Simulation summary

Within LDA, the AlB2-type ZrB2(11-20) surface (4.7 Å slab) is found to have an average nearest-neighbor distance of 1.979 Å, a separation of the film's two opposite outermost atomic planes of 3.225 Å and a shortest interatomic distance d_min of 1.704 Å. Within PET-MAD-S 1.6+D3(BJ) (machine-learned potential), Bi4SSe3Te2 (C2/m) is found to have an incompressibility of 34 GPa. The neutral Hf self-interstitial in ordered Hf0.5Ti0.5S2 (P-3m1) (24-atom supercell, referenced to the pure elements) was studied in SevenNet-0+D3(BJ) (machine-learned potential), where its formation energy equals -3.30 eV. the rocksalt ZrN(110) surface (16.3 Å slab) was studied in PBE, where its surface energy equals 2.55 J m⁻². Within PBEsol, the (100) surface of GaAlP2 (Pmn21) (7.7 Å film) is found to have a surface energy of 0.83 J m⁻². K4HgAsP (R3m) was studied in AM05, where its mean atomic volume equals 36.6 Å^3/atom. Within PBE, a neutral Al-on-Mn antisite in Al2MnO4 spinel (Fd-3m) (28-atom supercell) (remark: doubtful: the moment doesn't fit the electron count, so bands are partly filled on this k-mesh) is found to have a net spin magnetisation per cell of 5.071 μ_B and a largest on-site spin moment of 4.260 μ_B. Within RPBE+D3, a two-dimensional (2D) nanosheet of BiTeCl (P6_3mc) (2 monolayers) is found to have a calculated lowest direct bandgap of 1.163 eV. As measured, bulk BiTeCl (polar hexagonal layered, P63mc) has a band gap of 0.7 eV (optical spectroscopy).